First-principles data

Calculations on La2Ni3Ge in P-6m2 (-0.5% biaxial strain in the (0001) plane) with DFT-LDA yield a volume per atom of 18.8 Å³/atom.
Calculations on MgO5Zr2 in #63 with SevenNet-0+D3(BJ) (machine-learned potential) yield a volume per atom of 13.7 Å³/atom.
Calculations on Cd3S2Te4Zn3 in #8 with HSE06 hybrid DFT yield a volume per atom of 28.7 Å³/atom.
With MACE-MPA-0 (machine-learned potential), we obtain for CaNb2O6 in #12 (+1% isotropic strain within the (001) plane) a volume per atom of 14.5 Å³/atom. Experimentally, unstrained CaNb2O6 (Pbcn) has a volume of 12.41 Å³/atom (diffraction).
With DFT (PBEsol), we obtain for Mg4PdIn in I422 a volume per atom of 20.7 Å³/atom.
Calculations on SnTe8Ti2Zr in #12 with HSE06+D3(BJ) yield a volume per atom of 27.3 Å³/atom.
With optPBE-vdW, we obtain for K2NiF4-type Ca2O4Si a volume per atom of 10.9 Å³/atom. In the lab, Ca2O4Si (P21/c) shows a volume of 12.37 Å³/atom (diffraction).
Calculations on ordered In0.75Ga0.25N in #215 with PET-OMAD-S (machine-learned potential) yield a volume per atom of 14.4 Å³/atom.
Calculations on Cs3F4Tl in #160 (-2% isotropic strain within the (0001) plane) with r2SCAN meta-GGA yield a volume per atom of 25.9 Å³/atom.
Calculations on Al2In3P2Sb3 in #160 (+1.5% isotropic strain within the (0001) plane) with DFT (PBEsol) yield a volume per atom of 29.2 Å³/atom.
Calculations on BeCd4Se3Te2 in #44 (P = 3 GPa) with HSE06 hybrid DFT yield a volume per atom of 27.2 Å³/atom.
Calculations on HfSnZr in #107 with r2SCAN meta-GGA yield a volume per atom of 22.1 Å³/atom.
Calculations on ordered Sn0.25Si0.25Ge0.5 in #6 (+2% uniaxial deformation along [010]) with GFN1-xTB (tight binding) yield a volume per atom of 25.8 Å³/atom.
With DFT (PBEsol), we obtain for As2BaMgSr in #8 a volume per atom of 29.9 Å³/atom.
With r²SCAN+D3(BJ), we obtain for HgLi4N2 in #166 a volume per atom of 10.9 Å³/atom.
Calculations on BNi2 in #140 (-2.4% uniaxial deformation along [001]) with HSE06 hybrid DFT yield a volume per atom of 8.4 Å³/atom. Experimentally, unstrained BNi2 (I4/mcm) has a volume of 8.82 Å³/atom (diffraction).